CoPdSn4 (P4/mmm)
functional: RPBE
bulk modulus B0: 83 GPa

tetragonal NiPt₃Si₄ (I4mm)
functional: MACE-MPA-0 (machine-learned potential)
bulk modulus B0: 195 GPa

tetragonal Mn₃Cu₃CdAl₅ (P4mm)
functional: MACE-MPA-0 (machine-learned potential)
bulk modulus B0: 104 GPa

rhombohedral ZnHfP₂ (R3m)
functional: PET-MAD-S 1.6 (machine-learned potential)
bulk modulus B0: 70 GPa

fcc Ir
functional: LDA
bulk modulus B0: 406 GPa
expt.: bulk modulus = 355 GPa (fcc)

orthorhombic RbPbI₃ (Cmcm)
functional: PBEsol
bulk modulus B0: 16 GPa

orthorhombic SiGe (Pmma)
functional: LDA
bulk modulus B0: 81 GPa

In5Sc3N8 (Cmm2)
functional: PET-MAD-S 1.6 (machine-learned potential)
bulk modulus B0: 136 GPa

cubic Ba₂WReO₆ (Fm3̄m)
functional: CHGNet 0.3.0 (machine-learned potential)
bulk modulus B0: 139 GPa

wurtzite CdTe
functional: rev-vdW-DF2
bulk modulus B0: 38 GPa
expt.: CdTe (phase not stated): bulk modulus = 42.4 GPa (298 K, adiabatic, from measured elastic constants)

open-framework Si (Si24) (Cmcm)
functional: r2SCAN
bulk modulus B0: 85 GPa
expt.: bulk modulus = 91 GPa (powder, synchrotron X-ray diffraction in a diamond anvil cell)

tetragonal YGaN₂ (P4/mmm)
functional: PET-MAD-S 1.6 (machine-learned potential)
bulk modulus B0: 179 GPa